DFT results

Cu₂Co in I4/mmm, (001)-oriented surface, 5.5 Å film by PBEsol → net spin moment 0.56 μB per atom
BaCo2As2 in I4/mmm, (101) surface, 3.7 Å film by PW91 → net spin moment 0.38 μB per atom
VZrS₄, atomically thin sheet by PBE → net spin moment 0.17 μB per atom
RuCo in R3̄m, (112̄0)-oriented surface, 7.7 Å film by PBEsol (remark: doubtful) → net spin moment 0.68 μB per atom
1T-CrTe₂ in P3̄m1, atomically thin sheet, 1 layer by LDA → net spin moment 0.81 μB per atom
Al₂CuCo in P4/mmm, (110)-oriented surface, 6.0 Å film by PBEsol → net spin moment 0.04 μB per atom
ilmenite TiNiO₃ in R3̄ by PBEsol+U → net spin moment 0.40 μB per atom; vs experiment: saturation moment per atom = 0.446 μB (in a saturating field, 1.5 K, pulsed-field magnetisation)
IrV₃O₈ in P2/m by BLYP → net spin moment 0.18 μB per atom
Heusler MnCo₂Ti, (110)-oriented surface, 8.3 Å film by r2SCAN (remark: doubtful) → net spin moment 1.21 μB per atom
TiO₂, (001)-oriented slab, about 9 Å thick, with Se for the outermost O by LDA → net spin moment 0.09 μB per atom
CdInEuSb₂ in P3m1 by PBEsol → net spin moment 1.38 μB per atom
NbTiO₄ in I4̄m2, (100)-oriented surface, 5.9 Å film by PBEsol → net spin moment 0.01 μB per atom
FeNi in P6̄m2, (112̄0)-oriented surface, 8.8 Å film by PBE → net spin moment 1.73 μB per atom
ZnCo in P6/mmm, (101̄0)-oriented surface, 11.3 Å film by revPBE → net spin moment 0.68 μB per atom
hcp Ni in P63/mmc, (0001) surface, 4.0 Å film by WC → net spin moment 0.70 μB per atom
Fe₂B in I4/mcm, (101)-oriented surface, 6.4 Å film by r2SCAN → net spin moment 1.62 μB per atom
TiHfCs₂Br₆ in P3̄m1 by PBEsol → net spin moment 0.20 μB per atom
CrRu2Si in Fm-3m, (110) surface, 8.3 Å film by PBE (remark: not the ground state) → net spin moment 0.48 μB per atom
GaMnNi₂, (100)-oriented slab, about 8 Å thick ({110} on the underlying tetragonal axes), with Re for the outermost Mn by PBEsol → net spin moment 0.57 μB per atom
Bi₂MnS₂Te₂ in R3m, atomically thin sheet, 2 layers by LDA → net spin moment 0.71 μB per atom
Ni₃FeAg₂O₈ in R3̄m by PBE+U → net spin moment 0.43 μB per atom
PdCo in R3̄m by PBE → net spin moment 1.09 μB per atom; vs experiment: PdCo (Fm-3m): saturation moment per atom = 1.16 μB (extrapolated to 0 K and infinite field, magnetic induction)
NiPdFe in Imm2, (010)-oriented surface, 8.8 Å film by WC → net spin moment 1.32 μB per atom
HfCoNiSi2 in I-4m2 by PBEsol → net spin moment 0.08 μB per atom
L12 Fe₃Ge, (111)-oriented surface, 8.3 Å film by PBEsol → net spin moment 1.66 μB per atom
Co, (111)-oriented slab, about 8 Å thick, with Fe for the outermost Co by RPBE → net spin moment 2.06 μB per atom
ordered Hf₀.₂₅Zr₀.₇₅Mn₂ in P3m1 by r2SCAN → net spin moment 0.66 μB per atom
Ir₂Co in P3̄m1, (0001)-oriented surface, 19.1 Å film by PW91 → net spin moment 0.59 μB per atom
rutile VO2 in P42/mnm, (100) surface, 11.3 Å film by LDA → net spin moment 0.26 μB per atom
Fe₂Si in I4/mmm, (001)-oriented surface, 17.6 Å film by r2SCAN → net spin moment 1.27 μB per atom
Cu3Au-type Pt₃Mn by PBE → net spin moment 1.07 μB per atom; vs experiment: saturation moment per atom = 1.01 μB
Fe3Ni2 in R-3m, (0001) surface, 8.1 Å film by vdW-DF2 → net spin moment 1.94 μB per atom